DFT results

Q: What does AM05 give for Rb3CrBr6 in I4/mmm (at 2 GPa)?
A: The volume per atom is 36.0 Å^3/atom.

Q: What does rVV10 give for WMo3Se4Te4 in Imm2 (under biaxial strain of +0.75% in the (010) plane)?
A: The volume per atom is 24.3 Å^3/atom.

Q: What does r2SCAN give for MgO in Fm-3m?
A: The volume per atom is 9.2 Å^3/atom.
In experiments on it, the volume is 9.34 Å³/atom (diffraction).

Task: estimate the MACE-MPA-0 (machine-learned potential) result for 1H-CaAlSi in P-6m2 (+1% biaxial strain in the (0001) plane).
Answer: volume per atom 22.7 Å^3/atom

Task: estimate the LDA result for stannite copper cadmium tin selenide.
Answer: volume per atom 23.6 Å^3/atom
When it is measured, the volume is 24.26 Å³/atom (diffraction).

Task: estimate the PBEsol result for Ga5AsSb4 in I-4.
Answer: volume per atom 27.3 Å^3/atom

Task: estimate the LDA result for Mn2SeTe in P-6m2 (under biaxial strain of -1% in the (11-20) plane).
Answer: volume per atom 19.2 Å^3/atom

Q: What does LDA give for ScGaN2 in P3m1?
A: The volume per atom is 12.5 Å^3/atom.

Q: What does PBEsol give for gamma′-Fe3PdN?
A: The volume per atom is 11.0 Å^3/atom.

Task: estimate the PBEsol result for Zr2SiN4 in I-42d.
Answer: volume per atom 12.5 Å^3/atom

Q: What does r2SCAN give for ZrHf3O8 in P2/m?
A: The volume per atom is 12.6 Å^3/atom.

Task: estimate the PBEsol result for 4H-Ge in P63/mmc.
Answer: volume per atom 23.0 Å^3/atom
When Ge (Fd-3m) is measured, the volume is 22.64 Å³/atom (298 K, diffraction).

Task: estimate the r2SCAN result for HfTiO4 in P-4m2.
Answer: volume per atom 10.5 Å^3/atom

Q: What does PET-OMat-S (machine-learned potential) give for Sr2ZrTiO6 in P4/mmm (15 GPa)?
A: The volume per atom is 12.4 Å^3/atom.

Task: estimate the SevenNet-l3i5 (machine-learned potential) result for InGaP2 in P3m1.
Answer: volume per atom 23.7 Å^3/atom

Q: What does PBEsol give for CaCu5-type YCu5 in P6/mmm (-1.5% biaxial strain in the (0001) plane)?
A: The volume per atom is 14.2 Å^3/atom.
When unstrained YCu5 (P6/mmm) is measured, the volume is 14.76 Å³/atom (diffraction).

Task: estimate the MACE-MPA-0 (machine-learned potential) result for SnZrS2 in R-3m (at 2 GPa).
Answer: volume per atom 21.5 Å^3/atom

Q: What does PET-OMat-S (machine-learned potential) give for HfCoNiSi2 in I-4m2 (under biaxial strain of +3.6% in the (110) plane)?
A: The volume per atom is 14.1 Å^3/atom.

Q: What does PET-MAD-S 1.6 (machine-learned potential) give for Cs2TiGe3O9 in P6_3/m (under biaxial strain of -0.75% in the (0001) plane)?
A: The volume per atom is 15.5 Å^3/atom.
As measured, unstrained Cs2TiGe3O9 (P63/m) has a volume of 15.46 Å³/atom (diffraction).

Task: estimate the optB88-vdW result for YAgF4 in R-3m.
Answer: volume per atom 15.0 Å^3/atom

Task: estimate the SevenNet-0 (machine-learned potential) result for LiHTaNbO6 in R3.
Answer: volume per atom 10.0 Å^3/atom

Task: estimate the BLYP result for cubic KTO.
Answer: volume per atom 13.4 Å^3/atom
In the lab, KTaO3 (Pm-3m) shows a volume of 12.69 Å³/atom (298 K, diffraction).

Task: estimate the LDA result for Bi2STe2 in R3m.
Answer: volume per atom 29.8 Å^3/atom
When Bi2STe2 (R-3m) is measured, the volume is 32.29 Å³/atom (diffraction).

Task: estimate the PET-OMat-S (machine-learned potential) result for Zr3VC4 in Pm-3m (under biaxial strain of +1% in the (110) plane).
Answer: volume per atom 12.3 Å^3/atom